DFT results

With DFT-PBE, we obtain for Si3As4 (P6_3/m, no. 176) a density of 3.567 g/cm^3, a ⟨dNN⟩ of 2.406 angstrom, an a-axis lattice constant of 10.23 angstrom, a unit-cell edge length c of 3.945 angstrom and an average of the 3 shortest interatomic distances from the As site of 2.419 angstrom.
With rev-vdW-DF2, we obtain for CuGe2SnO5 (P3m1, no. 156) (uniaxial strain ∥ [1-100]: -0.75%) a mean atomic volume of 14.7 A^3/atom.
With DFT-PBEsol, we obtain for AlAg6As (Pmm2, no. 25) a D(E) averaged from about 0.2 eV below to about 0.2 eV above EF of 0.279 states/eV per atom.
With DFT-PBEsol, we obtain for Cu2NiCo2 (P3m1, no. 156) (uniaxial strain ∥ [0001]: +1.5%) a highest spin moment of any atom of 1.628 μ_B and a stress along the uniaxial loading direction (positive for tension) of 4.461 GPa.
With PW91, we obtain for CsCl-type HfPt a D(E) averaged from about 0.4 eV below to about 0.4 eV above EF of 0.839 states/eV per atom.
Calculations on Mo7Ti (P2/m, no. 10) (+5.4% shear, axes [100] and [010]) with AM05 yield a D(E) averaged from about 0.2 eV below to about 0.2 eV above EF of 0.543 states/eV per atom, a strain energy per atom of 18.41 meV per atom and a shearing stress of 6.934 GPa.
Calculations on PtCo2Ni (P3m1) with PET-OMat-S (machine-learned potential) yield a bulk modulus B0 of 208 GPa.
Calculations on CdMn3Te4 (P-3m1) (at 1.5 GPa) with DFT-PBE yield a calculated band gap of 0.00 eV.
In the lab, unstrained Ba2YNbO6 (Fm-3m) shows a band gap of 3.8 eV (powder, diffuse reflectance). With HSE06@PBE, we obtain for Ba2YNbO6 (Fm-3m) (+1.5% biaxial strain in the (110) plane) a calculated band gap of 4.69 eV.
Calculations on Pt4MoTaSi6 (Pm, no. 6) (uniaxial strain ∥ [001]: +0.8%) with DFT-PBE yield a mean atomic volume of 15.3 A^3/atom.
Calculations on AlGa2PAs2 (P3m1, no. 156) with PET-MAD-S 1.6 (machine-learned potential) yield a lowest zone-center optical phonon frequency (negative if imaginary) of 59.06 cm^-1.
Calculations on CuNaO (I4/mmm, no. 139) ((001)-plane biaxial strain: -2.4%) with DFT-PBE yield a strain energy per atom of 8.088 meV per atom.
Calculations on Ni3FeS8 (R-3, no. 148) with DFT-PBE yield a D(E) averaged from about 0.4 eV below to about 0.4 eV above EF of 0.693 states/eV per atom.
Calculations on Hf2WSiO8 (Pm, no. 6) (at 3 GPa) with DFT-PBEsol yield a mean atomic volume of 10.8 A^3/atom.
With DFT (LDA), we obtain for NiCoRuSi6 (P3m1, no. 156) ((0001)-plane biaxial strain: -1.5%) a mean atomic volume of 13.0 A^3/atom.
With DFT-r2SCAN, we obtain for ZrHfCo4Si4 (Cmmm, no. 65) (under uniaxial strain of +3% in the [010] direction, other dimensions fixed) a D(E) averaged from about 0.2 eV below to about 0.2 eV above EF of 0.455 states/eV per atom.
Calculations on Sr2Si (Fm-3m) (on the lattice of Ca2Si) with DFT-HSE06 yield a calculated band gap of 0.47 eV.
Experimentally, MgZnO2 (alloy, P63mc) has a band gap of 4.5 eV (film). With HSE06@PBE, we obtain for MgZnO2 (Cmmm) (+1.6% biaxial strain in the (001) plane, other dimensions held) a calculated band gap of 3.58 eV.
With DFT-r2SCAN, we obtain for cubic ZrBaO3 (at 5 GPa) a lowest zone-center optical phonon frequency (negative if imaginary) of 116.8 cm^-1.
With SCAN, we obtain for PdPtSi2 (Pmn2_1, no. 31) ((100)-plane biaxial strain: +2.4%) a D(E) averaged from about 0.2 eV below to about 0.2 eV above EF of 0.246 states/eV per atom.
When ScN (Fm-3m) is measured, the highest zone-centre phonon is 340.7 cm⁻¹ (film, spectroscopic ellipsometry). With DFT-PBEsol, we obtain for h-ScN (P6_3/mmc, no. 194) (remark: without LO-TO splitting) a highest optical phonon frequency at Γ of 501 cm^-1.
With vdW-DF, we obtain for CoAgNi (P3m1) (-2.25% uniaxial strain along [0001]) (remark: doubtful) a D(E) averaged from about 0.4 eV below to about 0.4 eV above EF of 1.202 states/eV per atom, a highest spin moment of any atom of 1.747 μ_B, a strain energy per atom of 3.911 meV per atom and a stress along the uniaxial loading direction (positive for tension) of -3.862 GPa.
Calculations on GaB5As6 (Pmm2, no. 25) with DFT-r2SCAN yield a density of 5.279 g/cm^3, a ⟨dNN⟩ of 2.105 angstrom, an a-axis lattice constant of 3.473 angstrom, a unit-cell parameter b of 10.51 angstrom, a unit-cell edge length c of 4.943 angstrom and an average of the 4 shortest interatomic distances from the B site of 2.101 angstrom.
As measured, Sn4Pd (Ccce) has a volume of 23.55 Å³/atom (diffraction). Calculations on Sn4Pd (Ccce, no. 68) with DFT-PBEsol yield a mean atomic volume of 23.6 A^3/atom.
With DFT-PBEsol, we obtain for CSi3 (Imm2, no. 44) a mean atomic volume of 14.7 A^3/atom.
With PBE+D3(BJ), we obtain for MoYSe3 (P3m1, no. 156) ((0001)-plane biaxial strain: +3.6%) a total magnetic moment per atom of 0.40 μB/atom.
With DFT-r2SCAN, we obtain for AlLaO3 (P6_3/mmc, no. 194) a structural energy difference relative to the I4/mcm form of 297.2 meV per atom.
Calculations on BiAuSbCl (R3m, no. 160) (at 1 GPa) with PET-OMat-S (machine-learned potential) yield a mean atomic volume of 33.0 A^3/atom.
With DFT-PBEsol, we obtain for GaSc3N4 (R-3m, no. 166) (in the unit cell of Sc3InN4) a lowest zone-center optical phonon frequency (negative if imaginary) of 72.17 cm^-1 and a mean clamped-ion dielectric constant of 10.39.
With DFT (LDA), we obtain for melilite-type CdBa2Ge2O7 a calculated smallest valence-to-conduction band gap at the same k-point of 2.959 eV.
Calculations on cubic HgTe (F-43m, no. 216) (+4.5% shear, axes [110] and [001]) with DFT-PBE yield a strain energy per atom of 4.195 meV per atom and a shearing stress of 0.810 GPa.
With DFT-PBE, we obtain for Sb (P63/mmc) (remark: doubtful) a structural energy difference relative to the Pm-3m form of 221.2 meV per atom.